DFT results

| Formula | Space group | System | experiment | Method | Remark | Result |
|---|---|---|---|---|---|---|
| VWMnGe | F4̄3m | - | - | MACE-MPA-0 (machine-learned potential) | not the ground state | cell volume per atom 13.7 Å3/atom |
| CoPt4 | I4/mmm | +1.6% biaxial strain in the (001) plane | - | DFT (LDA) | - | N(E) within ~0.2 eV of EF 1.432 states/eV per atom; near-EF spin polarization -7.52 %; maximum spin magnetic moment on a single atom 1.901 Bohr magnetons; average in-plane stress (tensile positive) 5.391 GPa |
| CeNiMg | P6̄2m | - | - | DFT-r2SCAN | - | crystal density 6.105 g/cc; average nearest-neighbour interatomic distance 2.772 Å; lattice parameter a 7.418 Å; unit-cell parameter c 3.820 Å; avg. NN distance at the Mg site (12 neighbors) 3.057 Å |
| Tl₂FeSnTe₄ | I4̄2m | - | - | DFT-r2SCAN | - | cell volume per atom 32.8 Å3/atom |
| alpha-HgS | - | at 0.5 gigapascals | HgS (P3221) at ambient pressure: volume 23.55 Å³/atom (diffraction) | PET-OMAD-S+D3(BJ) (machine-learned potential) | - | cell volume per atom 21.2 Å3/atom |
| Mg₂AlBiO₆ | R3 | - | - | DSH | - | calculated band-gap energy 3.76 eV |
| In₂ZnSiO₄ | C2/m | - | - | DFT-r2SCAN | - | crystal density 6.643 g/cc; average nearest-neighbour interatomic distance 1.943 Å; lattice parameter a 12.95 Å; b 2.876 Å; unit-cell parameter c 5.229 Å; β angle of the conventional unit cell 96.40 deg |
| C₂MgN₂Se₂ | P2₁/c | at 1.5 gigapascals | - | HSE06+D3 | - | calculated min. direct gap 4.057 eV |
| Hg₂Mg₅S₄Se₃ | R3m | biaxially strained by +1.5% in the (112̄0) plane | - | PET-MAD-S 1.6+D3(BJ) (machine-learned potential) | - | strain energy per atom 2.664 meV per atom; average in-plane stress (tensile positive) 1.175 GPa |
| InAl₅As₃Bi₃ | P3m1 | with the lattice vectors of InAl₅As₃Sb₃ | - | MACE-MPA-0 (machine-learned potential) | - | bulk modulus B0 67 GPa |
| Zr4Pd4In2BiSb | I-4 | - | - | DFT-HSE06 | - | lattice parameter a 6.359 Å; unit-cell parameter c 12.78 Å; crystal density 8.681 g/cc; average nearest-neighbour interatomic distance 2.732 Å; shortest bond length from Bi to its first coordination sphere 2.777 Å; first-shell Bi bond distance (max.) 2.777 Å |
| SrAuCuGe₂ | I4̄m2 | - | - | MACE-MPA-0 (machine-learned potential) | - | cell volume per atom 20.7 Å3/atom |
| C4H4N8O2 | P21/c | -1.2% uniaxial strain along [001] | - | rVV10 | - | conduction-band effective mass 4.35 m₀ |
| Hf₃Nb₃Pt₂ | Pmm2 | uniaxial strain ∥ [010]: -3% | - | r2SCAN+SOC | - | N(E) within ~0.2 eV of EF 0.567 states/eV per atom; strain energy per atom 16.70 meV per atom; σ (uniaxial, tension positive) -9.933 GPa |
| InSiS₃ | P3̄1m | uniaxial strain ∥ [11̄00]: +2% | - | r2SCAN+D3(BJ) | - | strain energy per atom 2.951 meV per atom; σ (uniaxial, tension positive) 2.170 GPa |
| InAlB2Sb4 | I-42m | - | - | DFT-r2SCAN | - | crystal density 5.454 g/cc; average nearest-neighbour interatomic distance 2.459 Å; lattice parameter a 5.733 Å; unit-cell parameter c 12.05 Å; avg. NN distance at the Sb site (2 neighbors) 2.384 Å |
| double perovskite Ba₂ScNbO₆ | - | - | - | SevenNet-0+D3(BJ) (machine-learned potential) | - | cell volume per atom 14.2 Å3/atom |
| Sr₂NiO₃F | P4/nmm | - | - | r2SCAN+rVV10 | - | N(E) within ~0.4 eV of EF 0.218 states/eV per atom; near-EF spin polarization 54.72 %; maximum spin magnetic moment on a single atom 0.872 Bohr magnetons |
| ZrIr7 | Fm-3m | -1% uniaxial strain along [110] | - | DFT-PBEsol | - | N(E) within ~0.2 eV of EF 0.727 states/eV per atom; strain energy per atom 2.541 meV per atom; σ (uniaxial, tension positive) -5.613 GPa |
| WCo₂Pt | P4/mmm | - | - | RPA@PBEsol | doubtful: it includes the strain energy of another functional's geometry | formation energy per atom -0.01 eV/atom |
| BaIn2SnO6 | R-3 | on the lattice of SrIn2SnO6 | - | DFT-r2SCAN | - | average nearest-neighbour interatomic distance 2.132 Å; avg. NN distance at the Ba site (6 neighbors) 2.599 Å |
| CaZnBiSb | I4/mmm | - | - | DFT-PBEsol | - | N(E) within ~0.2 eV of EF 0.212 states/eV per atom |
| Au₃TeO₃F₃ | R3 | - | - | DFT-HSE06 | - | cell volume per atom 17.5 Å3/atom |
| ScAl₆BSb₈ | P3m1 | - | - | DFT-PBEsol | - | cell volume per atom 28.4 Å3/atom |